Simulation summary

With PET-OMAD-S (machine-learned potential), we obtain for wurtzite GaN in P63mc a bulk modulus B of 182 GPa. In the lab, it shows a bulk modulus of 188 GPa (hexagonal).
Calculations on zinc-blende HgS (at a pressure of 2 GPa) with PBEsol yield a G_VRH of 14.11 GPa, a Young's modulus E in the Hill approximation of 39.66 GPa, a C11 of 79.44 GPa, a C12 of 65.16 GPa, a C44 of 22.20 GPa and a Poisson's ratio (Voigt–Reuss–Hill average) of 0.406. Experimentally, HgS (cubic, F-43m) at ambient pressure has a C11 of 81.3 GPa and a C12 of 62.2 GPa. Experimentally, HgS (β, F-43m) at ambient pressure has a C44 of 26.4 GPa (300 K).
Calculations on ZrSiC2 in #160 (at a pressure of 20 GPa) with PBE0@PBE yield a calculated minimum vertical band gap of 2.386 eV.
Calculations on ruthenium niobium nitride (RuNbN2) in #187 (with the lattice vectors of TaNbN2) with r2SCAN yield a resistivity–mean free path product in the basal plane of 9.601 10⁻¹⁶ Ω m² and a ρ × λ parallel to the c axis of 6.236 10⁻¹⁶ Ω m².
Calculations on SrMg2N2 in P-3m1 (on the lattice of CaMg2N2) with HSE06 yield a calculated minimum vertical band gap of 3.575 eV.
Calculations on B4Sb3P in #215 with PET-MAD-S 1.6 (machine-learned potential) yield a lattice thermal conductivity at 300 K, averaged over x, y and z of 150.1 W m⁻¹ K⁻¹ and an average κ_L at 300 K (isotopically pure) of 190.1 W m⁻¹ K⁻¹.
With GLLB-SC, we obtain for fluorite CaF2 (at a pressure of 5 GPa) a hole conductivity effective mass (directional harmonic mean) of 2.359 mₑ.
Calculations on GaBNP in P3m1 with PBEsol yield a v_t (polycrystal) of 5.177 km/s and a Debye temperature (elastic) of 750.2 K.
With PBEsol, we obtain for zinc-blende GaP in #216 (under biaxial strain of +1.6% in the (001) plane) an average electron effective mass of 0.32 mₑ. When GaP (F-43m) is measured, the electron mass is 0.25 m_e (n-type, cyclotron mass, B along [100], pulsed-field cyclotron resonance).
With LDA, we obtain for half-Heusler SnPdHf a V/N of 20.1 Å³ per atom. Experiment gives SnPdHf (F-43m) a volume of 20.83 Å³/atom (diffraction).
With PBEsol, we obtain for α-Li2O a lowest zone-center optical phonon frequency (negative if imaginary) of 450.6 cm⁻¹.
With PET-OMAD-S (machine-learned potential), we obtain for NaMg2 intermetallic in #63 a V/N of 25.4 Å³ per atom.
With PBEsol, we obtain for α-Ti in #194 (remark: without LO-TO splitting) an ω_max(Γ) of 189 cm⁻¹.
Calculations on rock-salt NaF (-1% uniaxial deformation along [110]) with PBEsol yield a ρ of 2.819 g/cm³, an average nearest-neighbor distance ⟨d_NN⟩ of 2.309 Å, a shortest F–neighbor distance in the first coordination shell of 2.309 Å, a largest F–ligand distance in the first coordination shell of 2.319 Å and a mean strain normal to the load axis of 0.258 %. Experimentally, unstrained NaF (villiaumite, cubic, Fm-3m) has a density of 2.79 g/cm³.
Calculations on hexagonal NbB2 with PBE yield a density of states within about 0.2 eV of the Fermi energy of 0.348 states/eV per atom, a ⟨v_F⟩ of 7.993 10⁵ m/s, a Drude plasma energy ħω_p averaged over directions of 8.261 eV, a Drude plasma frequency for light polarized in the basal plane of 8.151 eV, a Drude plasma energy ħω_p along the c axis of 8.477 eV and a direction-averaged ρλ of 6.171 10⁻¹⁶ Ω m².
With PBEsol, we obtain for hcp Mg in #194 a phonon contribution to the basal-plane electrical resistivity at 300 K of 4.011 μΩ cm, an e-ph resistivity at 300 K (I ∥ c) of 3.425 μΩ cm, a total EPC strength λ of 0.239 and a conduction-electron mean free path at 300 K of 26.31 nm. In the lab, Mg (P63/mmc) shows a resistivity of 4.55 μΩ cm (single crystal, in the basal plane, 298 K), a resistivity of 3.9 μΩ cm (hcp, along c, 293 K) and an electron–phonon coupling constant of 0.29 (hcp, tunnelling, proximity tunnel effect).
With PET-OMAD-S (machine-learned potential), we obtain for gallium aluminum arsenide (Ga2AlAs3) in #119 a bulk modulus B of 65 GPa.
With PBEsol, we obtain for potassium gold phosphide (K2AuP) in #63 a G_VRH of 11.56 GPa, a Young's modulus E in the Hill approximation of 30.05 GPa, a Poisson's ratio (Voigt–Reuss–Hill average) of 0.300, a longitudinal acoustic velocity (polycrystalline average) of 2.949 km/s and a v_t (polycrystal) of 1.576 km/s.
With PBE, we obtain for lithium gallium antimonide (LiGaSb) in #194 a density of states within about 0.2 eV of the Fermi energy of 0.202 states/eV per atom.
With MACE-MPA-0+D3(BJ) (machine-learned potential), we obtain for ordered Sc0.5In0.5N in #160 (under biaxial strain of -0.8% in the (0001) plane) a V/N of 14.9 Å³ per atom.
Calculations on rock-salt KCl in Fm-3m (at 4 GPa) with LDA yield an average electron effective mass of 0.40 mₑ. As measured, KCl (Fm-3m) at ambient pressure has an electron mass of 0.922 m_e (polaron mass, cyclotron resonance).
Calculations on hafnium niobium carbide (HfNbC2) in #123 ((1+1) SL) with PBEsol yield a formation energy from the elements of -0.82 eV atom⁻¹.
With LDA, we obtain for BaSr3Te4 in Pm-3m a V/N of 36.4 Å³ per atom.
With PBEsol, we obtain for niobium antimonide (NbSb2) in #12 a ρ of 8.405 g/cm³, an average nearest-neighbor distance ⟨d_NN⟩ of 2.840 Å, a unit-cell parameter a of 10.23 Å, a lattice parameter b of 3.614 Å, a unit-cell parameter c of 8.307 Å and an angle between the a and c axes of the conventional cell of 120.0 degrees. In the lab, it shows a density of 8.22 g/cm³ (monoclinic) and a = 10.23, b = 3.63 Å (monoclinic marcasite-type, ceramic, 300 K, powder XRD, on the paper's own axes).